DFT-PBEsol gives BaCaCuAl (space group R3m, No. 160) an electronic density of states near the Fermi level (within about 0.4 eV) of 0.924 states/eV per atom.
DFT-r2SCAN gives a neutral gold monovacancy (site 2 of 2) in Sr2Au3Bi (space group Fmmm, No. 69) (pure-element reservoirs, 36-atom supercell) a ΔE_f of 1.02 eV.
DFT-HSE06 gives Rb2PtC4N4 (space group Imma, No. 74) a calculated widest DOS gap near the Fermi level E_F of 3.820 eV and a calculated E_gap (HOMO-LUMO) of 3.820 eV.
As measured, bulk MgCu2 (Fd-3m) has a band gap of 0 eV (a metal, no gap). HISS predicts that the (10-10) surface of MgCu2 (space group P63/mmc) (12.8 Å film) has a calculated energy gap of 0.00 eV.
DFT (LDA) predicts that germanium on the carbon site in Zr3AlC2 MAX phase (doped with 25% germanium) has an electronic density of states near the Fermi level (within about 0.4 eV) of 0.453 states/eV per atom.
DFT-HSE06 gives manganese on the aluminum site (next to 6 Al and 8 Ru) in Ru2Al3 (space group I4/mmm, No. 139) (1 out of 15) an electronic density of states near the Fermi level (within about 0.4 eV) of 0.203 states/eV per atom, a spin polarization near E_F of 0.20 %, a total spin moment per cell of 3.366 Bohr magnetons and a largest atomic spin magnetic moment of 3.977 Bohr magnetons.
DFT (LDA) predicts that a ScZrTi2P2(100) slab (space group I4mm, No. 107) (film thickness 5.5 Å) has an electronic density of states near the Fermi level (within about 0.2 eV) of 1.362 states/eV per atom.
PET-OMAD-S (machine-learned potential) predicts that the (11-20) surface of Nb4GaC2P (space group P-6m2) (8.0 Å film) has a surface formation energy of 2.54 J/m2.